First-principles data

r2SCAN meta-GGA gives HfZr<sub>3</sub>Ni<sub>2</sub>Ge<sub>2</sub>Si<sub>2</sub> (Cm) (-3% isotropic strain within the (010) plane) a volume of 15.7 Å³ per atom.
PET-OMat-S (machine-learned potential) predicts that B<sub>2</sub>Al<sub>5</sub>As<sub>4</sub>P<sub>3</sub> (R3m) has a volume of 19.7 Å³ per atom.
DFT (PBEsol) predicts that Y6ScInN8 (P2/m) (-1.6% uniaxial strain along [100]) has a volume of 13.6 Å³ per atom.
HSE06 hybrid DFT gives In<sub>4</sub>Si<sub>3</sub>GeO<sub>14</sub> (R-3m) a volume of 9.7 Å³ per atom.
DFT-LDA predicts that ordered Sn<sub>0.5</sub>Si<sub>0.5</sub>N (P-6m2) has a volume of 14.0 Å³ per atom.
DFT (PBEsol) predicts that Ga4BN4As (R3m) (at 1 GPa) has a volume of 12.2 Å³ per atom.
r²SCAN+D3(BJ) predicts that C6H10S2 (P21/c) (+0.75% biaxial strain in the (001) plane) has a volume of 10.6 Å³ per atom.
DFT (PBEsol) predicts that Zn<sub>3</sub>N<sub>2</sub> (R-3c) has a volume of 11.2 Å³ per atom.
GFN1-xTB (tight binding) gives Pb3CdSeTe3 (Cm) (+1% biaxial strain in the (001) plane) a volume of 28.9 Å³ per atom.
HSE06 hybrid DFT predicts that Mg<sub>2</sub>HfAl (P4/mmm) has a volume of 19.6 Å³ per atom.
Experiment gives La3NbO7 (Cmcm) a volume of 15.01 Å³/atom (diffraction). HSE06 hybrid DFT gives La<sub>3</sub>NbO<sub>7</sub> (Cmcm) a volume of 14.9 Å³ per atom.
r2SCAN meta-GGA predicts that Ag5Al4 (P-1) (-1.5% uniaxial strain along [001]) has a volume of 16.3 Å³ per atom.
r²SCAN+D3(BJ) gives C<sub>10</sub>H<sub>34</sub>N<sub>4</sub>Rb<sub>2</sub>O<sub>22</sub>P<sub>4</sub> (P-1) (remark: doubtful) a volume of 9.4 Å³ per atom.
PET-OMat-S (machine-learned potential) gives CoRh<sub>3</sub>Sb<sub>4</sub>S<sub>4</sub> (R3) a volume of 18.3 Å³ per atom.
r2SCAN meta-GGA gives Li<sub>8</sub>Ag (I4/mmm) a volume of 18.2 Å³ per atom.
SevenNet-l3i5 (machine-learned potential) gives MnFe<sub>4</sub>Co<sub>4</sub>Ni (P4mm) a volume of 11.2 Å³ per atom.
PET-OMat-S (machine-learned potential) predicts that ScPtCuAl (F-43m) has a volume of 15.7 Å³ per atom.
revTPSS predicts that RbKCdO<sub>2</sub> (I4mm) (-1.5% isotropic strain within the (001) plane) has a volume of 23.1 Å³ per atom.
MACE-MPA-0 (machine-learned potential) gives CoPd2Ge4 (C2/m) a volume of 16.2 Å³ per atom.
Experiment gives PbCO3 (Pnma) a volume of 13.54 Å³/atom (diffraction). DFT-LDA gives PbCO3 (Pmmn) a volume of 11.5 Å³ per atom.
PET-OMat-S (machine-learned potential) gives ScNiNS (P4/mmm) a volume of 13.0 Å³ per atom.
r2SCAN meta-GGA predicts that LaRuSnSi (P2<sub>1</sub>/m) has a volume of 21.7 Å³ per atom.
rev-vdW-DF2 predicts that HfS2Br2 (C2/m) has a volume of 26.0 Å³ per atom.
BEEF-vdW gives Sr2PdGa3 (Fmmm) a volume of 26.2 Å³ per atom.